DFT results

tetragonal PTO, -1.5% equibiaxial strain in (001)
functional: PBEsol
lowest Γ-point phonon frequency excluding acoustic modes (imaginary reported as negative): 99.28 cm⁻¹
average high-frequency dielectric constant: 6.809
polarization-averaged long-wavelength refractive index: 2.609
optical anisotropy Δn (ne − no): -0.100
lab value: unstrained PbTiO3 (P4mm): electronic permittivity = 6.25; unstrained PbTiO3 (tetragonal, P4mm): refractive index = 2.75 (at 589 nm)

intermetallic CoPtAl₂ [No. 123], -1% equibiaxial strain in (001)
functional: PBE
lattice parameter a: 2.972 angstrom
lattice constant c: 5.977 angstrom
density: 9.687 g/cm3
average nearest-neighbour interatomic distance: 2.542 angstrom
smallest first-neighbour distance of cobalt: 2.503 angstrom
longest Co bond length in the first coordination shell: 2.503 angstrom

TiRuO4 [Pmn21]
functional: MACE-MPA-0 (machine-learned potential)
heat of formation: -2.12 eV atom⁻¹

Cd2SSe [Pmc21], Pmc21 order with 67% unlike pairs
functional: PBE
cell volume per atom: 27.8 Å³ per atom

ordered In₀.₇₅Al₀.₂₅N [No. 8], -1.5% equibiaxial strain in (001)
functional: r²SCAN
lattice parameter a: 12.42 angstrom
b lattice parameter: 3.372 angstrom
lattice constant c: 5.993 angstrom
density: 6.353 g/cm3
average nearest-neighbour interatomic distance: 2.011 angstrom
smallest first-neighbour distance of nitrogen: 1.899 angstrom

ordered W₀.₂₅Mo₀.₇₅Te₂ [No. 44]
functional: LDA
remark: doubtful
me*: 0.49 m_0

hafnium aluminum carbide (Hf₅Al₂C₃) [No. 166], +1.5% biaxial strain parallel to (0001), zero out-of-plane strain
functional: PBE
average nearest-neighbour interatomic distance: 2.433 angstrom
smallest first-neighbour distance of aluminum: 3.039 angstrom
longest Al bond length in the first coordination shell: 3.336 angstrom

intermetallic MnRu₃ [No. 123], with the lattice vectors of MnFe₃
functional: PBEsol
magnetization M: 0.56 Bohr magnetons per atom

YCuAs2 [P4/nmm]
functional: MACE-MPA-0 (machine-learned potential)
cell volume per atom: 19.0 Å³ per atom
lab value: volume = 18.67 Å³/atom (293 K, diffraction)

MnP-type nickel monosilicide [No. 62], +2% equibiaxial strain in (001)
functional: PBE
near-Fermi-level density of states (DOS, window half-width ≈ 0.2 eV): 0.262 states/eV per atom
strain energy Es: 9.058 meV atom⁻¹
mean biaxial stress (tension positive): 5.625 GPa

Ga₂Ge₂Se₅ [No. 164]
functional: LDA
cell volume per atom: 20.8 Å³ per atom

Pb2ZrTiO6 [Pmm2], +1.6% biaxial strain in the (001) plane
functional: SevenNet-l3i5+D3(BJ) (machine-learned potential)
strain energy Es: 0.545 meV atom⁻¹
mean biaxial stress (tension positive): 1.269 GPa